First-principles data

Compound  Symmetry  System  observed  Theory  Remark  Result
ordered TiSe0.5S0.5  Imm2  -1.5% (100) biaxial strain  -  LDA  -  calculated bandgap 0.00 eV
ZnSnO2  -  2D sheet  -  HSE06@PBE  doubtful  VBM depth below vacuum 7.08 eV
WC-type VN  P-6m2  -  VN (Fm-3m): volume = 8.82 Å³/atom (293 K, diffraction)  MACE-MPA-0 (machine-learned potential)  -  volume 8.8 A^3/atom
ordered Cd0.5Zn0.5S0.5Se0.5  Pmm2  -  -  PBEsol  without LO-TO splitting  highest phonon wavenumber at q = 0 (without LO–TO splitting) 270 cm⁻¹
Sb2Te2Se  -  2D sheet  -  PBEsol  -  unit-cell parameter a 4.151 Å; lattice constant b 9.619 Å; mean distance to the closest neighbouring atom 2.808 Å; geometric thickness (center to center of the outermost atoms) 6.609 Å
ordered Ge0.5Si4.5C  Cm  -  -  AM05  doubtful: it includes the strain energy of another functional's geometry  enthalpy of formation 0.20 eV atom⁻¹
Mg2TlAlCl8  Cmmm  -  -  PBEsol  -  volume 25.8 A^3/atom
PbCdSeTe  R3m  -  -  LDA  doubtful: it includes the strain energy of another functional's geometry  enthalpy of formation -0.35 eV atom⁻¹
RhRu  C2  under 4 GPa pressure  -  LAK  -  DOS within ~0.2 eV of EF 0.907 states/eV per atom
β-BiI  -  uniaxial [100] strain of +0.75%  BiI (C2/m): a = 14.251, b = 4.43, c = 19.976 Å (single crystal, 300 K, single-crystal X-ray diffraction, on the paper's own axes)  PBE+D3(BJ)  -  unit-cell parameter a 14.67 Å; lattice constant b 4.362 Å; cell parameter along the c axis 10.48 Å; density 7.057 g/cc; mean distance to the closest neighbouring atom 3.089 Å; shortest bond length from I to its first coordination sphere 3.113 Å
SnZrS3Se  P3m1  +1.5% (0001) biaxial strain  -  HSE06@PBE  -  calculated bandgap 1.39 eV
ordered Na0.5Li0.5Ta0.5Nb0.5O3  C2  uniaxial [001] strain of -1.5%  -  PBE  -  directional harmonic mean hole mass ⟨1/mh*⟩⁻¹ 1.957 m0; elastic strain energy 1.138 meV/atom; tension-positive uniaxial stress -1.487 GPa